Calculations on Al5As4Sb (space group I-4) (+0.8% uniaxial strain along [001]) with GGA-PBEsol (remark: without LO-TO splitting) yield a highest Γ-point phonon frequency of 346 cm⁻¹. With rVV10, we obtain for galena (PbS) (space group Fm-3m) (+3% shear strain between [110] and [001]) (remark: without LO-TO splitting) a highest Γ-point phonon frequency of 71 cm⁻¹. Experiment gives unstrained PbS (Fm-3m) a highest zone-centre phonon of 65 cm⁻¹ (at 300 K). Calculations on PbRuTeO6 (space group P312) (at 5 GPa) with HSE (remark: without LO-TO splitting) yield a highest Γ-point phonon frequency of 699 cm⁻¹. Calculations on Ti4CuAg (space group P4/mmm) (on the lattice of Ti4AuAg) with MACE-MPA-0 (machine-learned potential) (remark: without LO-TO splitting) yield a highest Γ-point phonon frequency of 253 cm⁻¹. Calculations on Ga4GeO4 (space group I-4) with GGA-PBEsol (remark: without LO-TO splitting) yield a highest Γ-point phonon frequency of 535 cm⁻¹. Calculations on ZrNiSi4 (space group R-3m) with GGA-PBEsol (remark: without LO-TO splitting) yield a highest Γ-point phonon frequency of 418 cm⁻¹. With MACE-MPA-0 (machine-learned potential), we obtain for Ta3MoSi2C2 (space group P3m1) (remark: without LO-TO splitting) a highest Γ-point phonon frequency of 504 cm⁻¹. With r²SCAN, we obtain for Cr4PdGaS8 (space group F-43m) (remark: without LO-TO splitting) a highest Γ-point phonon frequency of 394 cm⁻¹.